Calculated properties

[HSEsol] Mg2ZnO3 (space group I4/mmm), -0.8% uniaxial strain along [001]: calculated smallest direct gap = 5.130 eV
[hybrid DFT (HSE06)] L12 Pt3Al, +0.8% biaxial strain in the (110) plane: density of states within about 0.2 eV of the Fermi level = 0.563 states/eV per atom, mean Fermi velocity = 4.545 10⁵ m/s, energy relative to the unstrained cell = 2.140 meV/atom, mean in-plane stress, positive in tension = 3.178 GPa
[PET-OMat-S (machine-learned potential)] PbNb2GaSb2 (space group P-4m2): bulk modulus = 105 GPa
[GW (G₀W₀@PBEsol)] Cu4SnSiS6 (space group Cm), -2.4% biaxial strain in the (001) plane: calculated band gap = 0.91 eV [measured: unstrained Cu2Sn0.5Si0.5S3 (alloy, Cc): band gap 1.4 eV]
[hybrid DFT (HSE06)] Sc3Rh2 (space group P-3m1), on the lattice of Sc3Pt2: calculated band gap = 0.00 eV
[LAK] Ti2GaSb3 (space group P-4m2): density of states within about 0.2 eV of the Fermi level = 0.447 states/eV per atom
[r2SCAN+D3(BJ)] Sc3Se2Te2 (space group C2/m): formation energy = -1.72 eV per atom
[SevenNet-l3i5 (machine-learned potential)] BaReN3 (space group Cmcm): shear modulus (Hill average) = 27.58 GPa, Young's modulus (Hill average) = 73.44 GPa, Poisson's ratio (Hill average) = 0.332, longitudinal speed of sound in a polycrystal = 3.864 km/s, transverse speed of sound in a polycrystal = 1.940 km/s, elastic Debye temperature = 254.1 K
[hybrid DFT (HSE06)] silver bismuth tungstate (AgBiW2O8) (space group P-1): lowest optical phonon at the zone centre (negative if imaginary) = -47.89 cm⁻¹
[hybrid DFT (HSE06)] dibarium germanate (Ba2GeO4) (space group I4/mmm): calculated band gap = 4.14 eV
[WC] SrHN (space group I4mm) (remark: without LO-TO splitting): highest zone-center phonon frequency = 3188 cm⁻¹
[DFT (r2SCAN)] SrScAgSe3 (space group Cmcm): lowest optical phonon at the zone centre (negative if imaginary) = 39.06 cm⁻¹, mean electronic relative permittivity = 7.555, long-wavelength refractive index (mean over directions) = 2.749
[DFT (r2SCAN)] Rb2As2Cl3F5 (space group P1): bulk modulus = 11 GPa
[PET-OMAD-S (machine-learned potential)] Rb4Pt2S2TeSe (space group Cm): lowest optical phonon at the zone centre (negative if imaginary) = 45.97 cm⁻¹
[hybrid DFT (HSE06)] CuAgZnSiSTe3 (space group P1), -0.8% biaxial strain in the (001) plane (remark: without LO-TO splitting): highest zone-center phonon frequency = 448 cm⁻¹
[r2SCAN+D3(BJ)-ATM] ZnMoO4 (space group P21/c): volume = 26.0 Å³ per atom [measured: ZnMoO4 (P-1): volume 14.27 Å³/atom (diffraction)]